When ordered Ta0.5Nb1.5O5 (space group Pm, No. 6) is calculated with DFT (LDA), the energy of mixing from Ta2O5 and Nb2O5 in the Pbam structure is 0.516 meV/atom.
When a (10-11) film of LiNbO3 (around 9 Å in thickness) is calculated with DFT-PBE, the ionization energy is 7.3 eV.
When a neutral As vacancy (VAs) (site 2 of 5) in Ga6PAs5 (space group P3m1, No. 156) (36-atom supercell) is calculated with PBE+D3(BJ), the theoretical gap between filled and empty levels is 0.000 eV.
We ran HSE06@PBE on a (0 1 0)-oriented SnGe2N4 surface (space group P2_1/m, No. 11) (thickness t = 6.4 Å) and found that its electron affinity is 5.1 eV.
We ran vdW-DF-C09 on FeB-type TiSi (space group Pnma) (remark: doubtful: it includes the strain energy of another functional's geometry) and found that its formation energy is -0.8 eV/atom. As measured, TiSi (Pnma) has a formation enthalpy of -0.741 eV/atom (mass spectrometry).
We ran PET-MAD-S 1.6 (machine-learned potential) on the (111) surface of LuGa3 (space group Pm-3m) (4.8 Å film) and found that its surface energy is 1.1 J/m2.
We ran PET-OMat-S (machine-learned potential) on InGaBAl3N6 (space group Cm) and found that its highest zone-centre vibration of the computed cell is 965.9 cm⁻¹.
When the (100) surface of Ga3NAs2 (space group Imm2) (3.8 Å film) is calculated with DFT-r2SCAN, the electron affinity is 3.5 eV.
When a Fe-on-vanadium substitution (Fe_{V}) in MoVS3Se (space group P3m1, No. 156) (1 out of 4) is calculated with PBE+D3(BJ), the density of states within about 0.4 eV of the Fermi level is 0.189 states/eV per atom, the net spin moment of the cell is 0.001 μB and the largest spin moment on one atom is 0.001 μB.
We ran MACE-MPA-0+D3(BJ) (machine-learned potential) on a sheet of Sb2SSeTe (space group R3m, No. 160) (1 monolayer) and found that its formation energy is -0.2 eV/atom.
When a (010) film of ordered Hf0.5Ti0.5Si (roughly 10 angstroms thick, using the ordered phase's crystallographic axes, outermost hafnium atoms replaced by zirconium) is calculated with DFT-PBE, the density of states within about 0.2 eV of the Fermi level is 0.643 states/eV per atom, the spin polarisation near the Fermi level is -6.34 % and the largest spin moment on one atom is 0.171 μB.
When Mg2GeSiN4 (space group Pc) is calculated with PBE0, the theoretical band gap is 5.6 eV.
When LiOH (space group P4/nmm) is calculated with DFT (LDA), the volume is 8 Å³/atom. Experiment gives it a volume of 9.08 Å³/atom (diffraction).
When a sheet of HfSSe (space group P3m1, No. 156) (1 monolayer) is calculated with PBE+D3(BJ), the ionization energy is 5.7 eV.
We ran DFT-PBEsol on a (1 0 0)-oriented ordered NiGe0.5Si0.5 surface (space group P2_1, No. 4) (thickness t = 13.8 Å) and found that its surface energy is 0.8 J/m2.
When neutral antisite Cd on the Ga sublattice (CdGa) (site 2 of 2) in defect chalcopyrite CdGa2Se4 (35-atom supercell) is calculated with PBE+D3(BJ), the theoretical widest gap near the Fermi level is 1.537 eV and the theoretical gap between filled and empty levels is 0.000 eV. In experiments on undoped CdGa2Se4 (I-4), the band gap is 2.43 eV (single crystal, photoelectric measurements).
We ran DFT-PBE on a (0 0 1)-oriented trirutile-type MgTa2O6 surface (thickness t = 9.2 Å) (remark: doubtful: it includes the strain energy of another functional's geometry) and found that its surface energy is 1.9 J/m2.
When the (100) surface of PtNiSi2 (space group Pmn21) (3.5 Å film) is calculated with DFT-PBEsol, the surface energy is 1.7 J/m2.
We ran PBE0 on a neutral O vacancy (VO) (3-fold site) in polar orthorhombic ZrO2 (24-atom supercell) and found that its theoretical widest gap near the Fermi level is 3.409 eV and its theoretical gap between filled and empty levels is 2.414 eV. Measurements on ZrO2 (phase not stated) find a band gap of 5.8 eV (gate oxide).
We ran DFT-r2SCAN on a (0 0 1)-oriented β-WB surface (space group Cmcm, No. 63) (thickness t = 6.2 Å) and found that its density of states within about 0.2 eV of the Fermi level is 0.558 states/eV per atom.
When C substituting for P (site 3 of 5) in GaAl4P5 (space group Cm) (1 in 15) is calculated with DFT-PBEsol, the substitution energy is 2.5 eV.
We ran optB88-vdW on a (0 1 0)-oriented Sr3P4 surface (space group Fdd2, No. 43) (thickness t = 4.3 Å) and found that its theoretical band gap is 1.3 eV.
When a N-on-S substitution (NS) (next to 1 Hg and 3 Mg) in ordered Mg0.5Hg0.5S (space group R3m, No. 160) (+1.5% biaxial strain in the (0001) plane (cubic {111}), 25% N substitution) is calculated with DFT-r2SCAN, the net spin moment of the cell is 1 μB.
When a neutral Zr vacancy (VZr) in ZrTaSe2Te2 (space group P2/m, No. 10) (24-atom supercell, elemental reference states) is calculated with PET-MAD-S 1.6 (machine-learned potential), the formation energy is 4.0 eV.